Simulation summary

At the DFT-PBEsol level, GaAl3O6 (Cm) (+1.5% biaxial strain in the (001) plane) shows an average electron effective mass of 0.34 m0.
At the PBE+U level, EuGa2P2 (P2/m) shows a lattice parameter a of 9.387 angstrom, a b of 3.939 angstrom, a c-axis length of 12.22 angstrom and a β angle of the conventional unit cell of 95.90 degrees. When it is measured, a = 9.282, b = 3.897, c = 12.078 Å (single crystal, 100 K, single-crystal X-ray diffraction, on the paper's own axes).
According to DFT-PBE, HfZr2CN2 (C2/m) (under biaxial strain of -0.5% in the (001) plane) has a DOS near E_F (about ±0.4 eV) of 0.270 states/eV per atom.
At the mBJ level, 15R-SiC shows a calculated smallest direct gap of 4.248 eV. Experimentally, SiC (3C, F-43m) has a smallest direct gap of 6.0 eV (298 K).
At the DFT-r2SCAN level, Ba2RuNbO6 (P4/mmm) shows a DOS near E_F (about ±0.2 eV) of 0.203 states/eV per atom and a largest on-site spin moment of 0.918 Bohr magnetons.
According to DFT-PBEsol, TaFeGe (P-62m) (spins alternating (0001) planes) has a calculated VBM–CBM gap of 0.00 eV.
At the DFT-PBEsol level, Cu (I4/mmm) shows a DOS near E_F (about ±0.2 eV) of 0.310 states/eV per atom and a ⟨v_F⟩ of 10.81 10⁵ m/s.
According to PET-OMat-S (machine-learned potential), a two-dimensional crystal of SiF4 (remark: without LO-TO splitting) has a top zone-centre optical mode of 1059 cm^-1.
According to DFT-PBE, ordered Hf0.25Zr0.5Ti0.25N (Cmmm) has a volume of 11.5 Å³ per atom.
At the MACE-MPA-0 (machine-learned potential) level, SrPbTi2O6 (Imm2) (-1.5% uniaxial strain along [001]) shows a highest phonon frequency at q = 0 for the cell used in the calculation of 796.5 cm^-1, a strain-induced change in total energy of 1.270 meV per atom and a uniaxial normal stress (compression negative) of -2.264 GPa.
At the DFT-PBE level, a two-dimensional crystal of Re3S5Se shows a DOS near E_F (about ±0.2 eV) of 0.316 states/eV per atom.
At the DFT-PBEsol level, Zr3Ti4N7 (C2/m) (-0.8% [001] uniaxial strain) shows a lattice parameter a of 10.27 angstrom, a b of 3.093 angstrom, a c-axis length of 9.211 angstrom, a density ρ of 6.427 g cm⁻³, an average nearest-neighbor distance of 2.135 angstrom and a minimum distance from N to its nearest neighbors of 2.112 angstrom.
According to DFT-r2SCAN, KLaSiS4 (P21/m) (under biaxial strain of -1.2% in the (001) plane) has a distance from silicon to the furthest atom in its first coordination sphere of 2.138 angstrom and a (001) out-of-plane strain of 0.820 %.
According to DFT-r2SCAN, VO2 (Fm-3m) has a largest on-site spin moment of 1.143 Bohr magnetons.
At the DFT-r2SCAN level, MnFePd6 (Fm-3m) shows a magnetic moment per atom of 1.18 Bohr magnetons per atom.
At the DFT-PBE level, NiSnNb2O8 (C2/m) (under biaxial strain of +1% in the (001) plane) (remark: doubtful) shows a calculated VBM–CBM gap of 1.42 eV.
At the DFT-r2SCAN level, elpasolite Rb2NaFeF6 shows a largest on-site spin moment of 4.235 Bohr magnetons.
At the TPSS level, CoAgAl2 (P4/mmm) (pressurized to 6 GPa) shows a magnetic moment per atom of 0.13 Bohr magnetons per atom.
At the MACE-MPA-0 (machine-learned potential) level, ordered Sn0.2Si0.8C (Imm2) shows a θ_D from the mean sound velocity of 826.5 K.
At the DFT-PBE level, Ta3SbO10 (Pm) shows an average electron effective mass of 0.63 m0.
According to MACE-MPA-0+D3(BJ) (machine-learned potential), GaAl5N6 (R32) (remark: without LO-TO splitting) has a top zone-centre optical mode of 741 cm^-1.
According to non-SCC DFTB (tight binding), w-BN (P63mc) has a volume of 6.4 Å³ per atom. When BN (F-43m) is measured, the volume is 5.91 Å³/atom (diffraction).
At the DFT-PBEsol level, cubic BaTiO3 (Pm-3m) (+0.5% uniaxial strain along [110]) shows a volume of 12.6 Å³ per atom. When unstrained BaTiO3 (Pm-3m) is measured, the volume is 12.86 Å³/atom (diffraction).
According to LDA (VWN), Hf2TiNb2N5 (Immm) has a DOS near E_F (about ±0.2 eV) of 0.433 states/eV per atom.